DFT results

When cubic antiperovskite Ca3PN is calculated with r²SCAN+rVV10, the net magnetic moment μ is 0.00 μB per atom.
We ran the RPA on formation and cohesion (on r²SCAN's orbitals) on Sc3NiC4 (space group Immm, No. 71) and found that its E_coh (RPA) is 6.08 eV/atom and its random-phase-approximation (RPA) formation energy is -0.519 eV/atom.
We ran DFT (r2SCAN) on NaSrBr3 (space group R-3, No. 148) and found that its E_f is -2.15 eV/atom.
When CoNb2(P2O7)3 (space group P2_1/c, No. 14) is calculated with r²SCAN+U, the mean atomic volume is 13.3 Å³ per atom. In experiments on CoNb2(P2O7)3 (P21/c), the volume is 13.07 Å³/atom (diffraction).
When LaPS (space group Pnma) is calculated with a photovoltaic cell's simulation (drift-diffusion, with HSE06's gap and AMSET on r²SCAN's bands), the power conversion efficiency under 520 nm laser illumination is 7.5 %, the J–V curve fill factor at a laser wavelength of 520 nm is 62 %, the short-circuit responsivity under a 520 nm laser is 395 mA/W and the Voc (520 nm laser) is 0.31 V.
We ran hybrid DFT (HSE06) on In2AsP (space group P-4m2, No. 115) and found that its E_f is -0.34 eV/atom.
When MnFe3Al (2 2 -1) (space group P2_1/c, No. 14) is calculated with DFT (r2SCAN), the surface energy per unit area is 2.09 J/m^2.
We ran hybrid DFT (HSE06) on ilmenite AgSbO3 (space group R-3, No. 148) and found that its calculated electronic band gap is 1.82 eV. Experimentally, it has an optical gap of 2.5 eV (at room temperature, by spectroscopic ellipsometry, on a pressed pellet).
We ran HSE06+D3 on Cu2ZnSnS4 (space group I-4) and found that its net magnetic moment μ is 0.00 μB per atom.
We ran r²SCAN+rVV10 on stannite Cu2ZnSiTe4 and found that its bulk elastic modulus is 60 GPa.
When CsCaBi (space group P4/nmm) is calculated with ab initio molecular dynamics (r²SCAN, at a learned potential's melting point) (remark: with its light atoms made heavier), the mean self-diffusion coefficient D of the liquid at the calculated melting temperature from ab initio molecular dynamics is 4.0 10⁻⁵ cm²/s.
We ran DFT (r2SCAN) on NiCoS4 (space group P2_1/c, No. 14) and found that its bulk elastic modulus is 104 GPa.
When 2H-WTe2 (space group P6_3/mmc, No. 194) is calculated with hybrid DFT (HSE06), the calculated smallest direct gap is 1.36 eV.
We ran r²SCAN+U on Li4Ni3Ti3Nb2O16 (space group P1, No. 1) and found that its maximum on-site magnetic moment is 1.67 μ_B, its saturation magnetization is 0.00 T and its energy by which FM order is favored over the best competing order is -2 meV per magnetic atom.
We ran hybrid DFT (HSE06) on Co10Ge3O16 (space group R-3m, No. 166) and found that its net magnetic moment μ is 0.00 μB per atom.
When Ti2TaO6 (space group C2/m, No. 12) is calculated with r²SCAN+U, the bulk elastic modulus is 246 GPa.
We ran diffusion Monte Carlo on cohesion (with LDA's fixed nodes, against r²SCAN) on Ba3(BO3)2 (space group R-3c) and found that its cohesive energy correction ΔE_coh from diffusion quantum Monte Carlo is -0.11 eV/atom.
When the (010) surface of NdCo2Ga5 (space group Immm) (no spin) is calculated with DFT (r2SCAN), the workfunction is 4.12 eV.
When cyclodecasulfur (S) is calculated with r²SCAN+rVV10, the shear modulus G is 5 GPa and the Young's modulus is 12 GPa. As measured, S (Fddd) has a Young's modulus of 19.5 GPa. As measured, S (orthorhombic, Fddd) has a shear modulus of 5.3 GPa (single crystal, 298 K, isotropic average).
When the (1 0 0) facet of Sr2O(CN2) (space group Pnma, No. 62) is calculated with DFT (r2SCAN), the valence band maximum below the vacuum level is 4.68 eV.
When Sr2Nb5O9 (space group P4/mmm, No. 123) is calculated with derived from the RPA on formation and cohesion (on r²SCAN's orbitals), the ΔE_f per O atom (RPA) is -4.84 eV.
When In2BiP (space group I-42d) is calculated with r²SCAN+rVV10, the shear modulus G is 24 GPa and the Young's modulus is 62 GPa.
We ran r²SCAN+rVV10 on BaAgP (space group P6_3/mmc, No. 194) and found that its mean atomic volume is 25.7 Å³ per atom. Measurements on it find a volume of 25.76 Å³/atom (diffraction).
We ran DFT (r2SCAN) on HfMn2 (space group P6_3/mmc, No. 194) and found that its E_f is -0.19 eV/atom. Experiment gives it a formation enthalpy of -61 kJ/mol (give or take 0.021, by direct synthesis calorimetry).